Simulation summary

| crystal | space group | system | method | remark | net spin moment [μB/atom] | measured |
|---|---|---|---|---|---|---|
| La₂Mn₂O₃Te₂ | No. 139 | - | TPSS | - | 0.00 | - |
| chromium ditelluride | No. 205 | - | r²SCAN+rVV10 | - | 0.95 | CrTe2 (P-3m1): saturation moment per atom = 0.7 μB (magnetisation) |
| Fe3Si | Fm-3m | -0.8% uniaxial strain along [001] | LDA (VWN) | - | 1.21 | unstrained Fe3Si (Fm-3m): saturation moment per atom = 1.2 μB (saturation magnetization) |
| Mn-Au compound MnAu₅ | No. 189 | sheared by +6.75% between the [0001] and [11̄00] axes | PBEsol+SOC | - | 0.71 | - |
| Mg-Co-Ga compound Mg₂Co₃Ga | No. 166 | under biaxial strain of +2% in the (0001) plane | r²SCAN+rVV10 | - | 0.71 | - |
| Co-Fe-Pt compound CoFePt₂ | No. 119 | - | PBEsol | not the ground state | 0.44 | - |
| V-Au compound VAu₃ | No. 166 | - | PBEsol+SOC | - | 0.84 | - |
| Fe3InAl2 | P4/mmm | - | HSE06 | doubtful: the cell isn't fully relaxed | 1.04 | - |
| Mn-Co-Al compound Mn₂Co₃Al | No. 65 | - | PBEsol | - | 1.34 | - |
| Fe-Be compound FeBe₃ | No. 123 | under uniaxial strain of +1.6% in the [110] direction | WC | not the ground state | 0.00 | - |
| cesium rubidium nickel oxide CsRb₃Ni₂O₄ | No. 38 | - | HSE06 | - | 0.40 | - |
| ScMnPt2 | I4/mmm | on the lattice of TiMnPt2 | HSE06 | - | 1.13 | - |
| TiIrCoAl | F-43m | at 12 GPa | MS-PBEl | - | 0.25 | - |
| vanadium(II) chloride | No. 12 | - | r²SCAN+D3(BJ)-ATM | - | 0.00 | - |
| Rh-Co-Zn compound RhCo₃Zn₄ | No. 123 | with the lattice vectors of RhPt₃Zn₄ | HSE06 | doubtful: the cell isn't fully relaxed | 0.64 | - |
| PdFeOTe | P4/nmm | at 1.5 GPa | N12-SX | - | 0.90 | - |